Simulation summary

DFT-PBE run on columbite NiNb₂O₆ finished: calculated least direct gap = 1.42 eV; vs lab value: band gap 2.2 eV (columbite-type orthorhombic)
r²SCAN0 run on ilmenite CoTiO₃, lattice parameters and atomic positions from r2SCAN+U finished: calculated least direct gap = 4.86 eV
r²SCANh run on Na3WO4Cl [P4/nmm], on the r2SCAN structure finished: calculated least direct gap = 6.14 eV
HSE06+D3 run on Tl₂CdSnSe₄ [I-42m, #121] finished: calculated least direct gap = 0.94 eV; vs lab value: band gap 1.32 eV (300 K, optical absorption)